H4B2O4 in P21/c / PBEsol / lattice constant a 7.870 Å / lattice constant b 7.523 Å / lattice constant c 7.688 Å / cell angle β 122.20 degrees
Co2SiO4 in Pnma / HSEsol / lattice constant a 10.164 Å / lattice constant b 5.939 Å / lattice constant c 4.745 Å; vs experiment: a = 10.302, b = 6.003, c = 4.782 Å (diffraction, on the paper's own axes)